DFT results

[DFT (r2SCAN)] VIr2TaO8 (Cmm2): formation energy = -1.9 eV per atom
[HSE06@PBE] Zn2SeTe (R3m), -3% (0001) biaxial strain, out-of-plane dimension fixed: calculated band gap = 1.3 eV [observed: unstrained ZnSe0.5Te0.5 (alloy, F-43m): band gap 2.3 eV]
[DFT (LDA)] ZrMoS4 (P-6m2) (remark: doubtful): density of states within about 0.2 eV of the Fermi level = 0.183 states/eV per atom
[MACE-MPA-0+D3(BJ) (machine-learned potential)] MgCdZn2S4 (Pm): formation energy = -1.0 eV per atom
[SevenNet-l3i5 (machine-learned potential)] PbGeO3 (R3c): elastic constant C44 = 59.22 GPa, Poisson's ratio (Hill average) = 0.304, longitudinal speed of sound in a polycrystal = 4.807 km/s, transverse speed of sound in a polycrystal = 2.552 km/s, elastic Debye temperature = 372.6 K
[DFT (PBEsol)] Sn2GeSiN4 (Cm): mean distance from the Sn site to its 4 nearest neighbours = 2.442 Å
[PET-OMat-S+D3(BJ) (machine-learned potential)] MgCd3Zn2S6 (P3m1), +2% (0001) biaxial strain, out-of-plane dimension fixed: energy relative to the unstrained cell = 7.530 meV/atom, mean in-plane stress, positive in tension = 2.550 GPa
[DFT (PBEsol)] IrCu3 (Cmmm): density of states within about 0.2 eV of the Fermi level = 0.548 states/eV per atom, mean Fermi velocity = 5.145 10⁵ m/s
[DFT (LDA)] Mg2CdHg2S5 (I-4m2): mean electron effective mass = 0.13 electron masses
[PBE+D3(BJ)] WS2 (P63/mmc) (remark: without LO-TO splitting): highest zone-center phonon frequency = 438 cm⁻¹ [observed: highest zone-centre phonon 438 cm⁻¹ (at 300 K, by infrared reflectance, on a pressed pellet)]
[PET-OMat-S (machine-learned potential)] HgZn3S4 (P3m1), +0.75% (0001) biaxial strain: volume = 22 Å³ per atom
[TPSS] TaW2N3 (R32), +3% (0001) biaxial strain: density of states within about 0.2 eV of the Fermi level = 0.488 states/eV per atom
[MACE-MPA-0 (machine-learned potential)] Pb2ZrSnO6 (P4mm) (remark: without LO-TO splitting): highest zone-center phonon frequency = 695 cm⁻¹
[GW (G0W0 from PBE)] hexagonal BN: calculated band gap = 5.1 eV [observed: band gap 6.0 eV (hexagonal)]
[WC] CdMnS2 (P3m1) (remark: not the ground state; doubtful: it includes the strain energy of another functional's geometry): energy relative to the Cm structure = 12.89 meV/atom
[DFT (PBE)] GeSi6C7 (R3m), in the SnSi6C7 lattice: hole mass (harmonic mean over directions) = 0.583 m_e